DFT results

Formula & Space group & Method & Remark & Result & measured \\
\hline
stenonite (Sr₂AlCO₃F₅) & - & derived from HSE06, and from the study of self-trapping (r²SCAN, with the carrier's self-interaction removed), with any spin-orbit correction & - & calculated energy gap, corrected for any spin-orbit coupling, minus the depth of the self-trapped hole (STH) state measured from the VBM 4.62 eV & - \\
V₁₆FeSi₇O₅₆ & P1̄ & r2SCAN meta-GGA & - & average volume per atom 13.4 Å³ per atom & - \\
CuZn2GaS4 & I-42m & HISS & - & calculated E_g (HISS) 3.26 eV; calculated smallest vertical gap relative to the band gap E_g, both from HISS 0.00 eV & - \\
HfScN & P3m1 & r2SCAN meta-GGA & - & enthalpy of formation -1.36 eV per atom & - \\
Al₄CdP₄Se & Cm & HSE06 hybrid DFT & - & calculated smallest valence-to-conduction band separation at the same k-point 3.01 eV; calculated E_g^SOC 2.48 eV & - \\
CuPrGe₂(131) surface & Cmcm & r2SCAN meta-GGA & on (131), O next to Pr, H to Ge & energy of dissociatively adsorbed H₂O with adjacent fragments, using the r²SCAN functional -0.82 eV & - \\
CoCs₂O₃ & Cmce & r2SCAN meta-GGA & - & site magnetic moment (max.) 2.75 μ_B; μ_0M_s 0.00 T; lowest energy among non-FM spin configurations, referenced to FM -301 meV per magnetic atom & - \\
Bi₂Pt₃Se₂ & I2₁3 & r2SCAN meta-GGA & - & shear modulus 15 GPa; Young's modulus 41 GPa & - \\
VEr₈Eu₇Te₁₆ & R3̄m & r²SCAN+rVV10 & - & enthalpy of formation -1.62 eV per atom & - \\
ReSn₆La₁₇O₃₆(12̄0) surface & P1 & r2SCAN meta-GGA & perhaps lowered by a distortion & surface energy σ 0.69 J/m2 & - \\
Ni₃Ca₄C₅ & C2/m & r2SCAN meta-GGA & - & average volume per atom 15.5 Å³ per atom & - \\
Cd16Zn7BeSe16S8 & Pm & HSEsol & - & average volume per atom 24.4 Å³ per atom & - \\
MgCdZn2Se4 & I-42m & r²SCAN+rVV10 & - & net magnetization 0.00 Bohr magnetons per atom & - \\
IrSbSe₄ & C2/m & a search for surface states (r²SCAN) & - & calculated band gap narrowing due to unoccupied surface states 0.00 eV; calculated intrusion of filled surface bands into the bulk gap 0.00 eV; calculated portion of the bandgap spanned by surface states 0.00 eV & - \\
AuHf₂ & I4/mmm & r2SCAN meta-GGA & - & average volume per atom 20.3 Å³ per atom & volume = 20.19 Å³/atom (diffraction) \\
Sc5Ni4Ge6 & Immm & r²SCAN+rVV10 & - & shear modulus 71 GPa; Young's modulus 179 GPa & - \\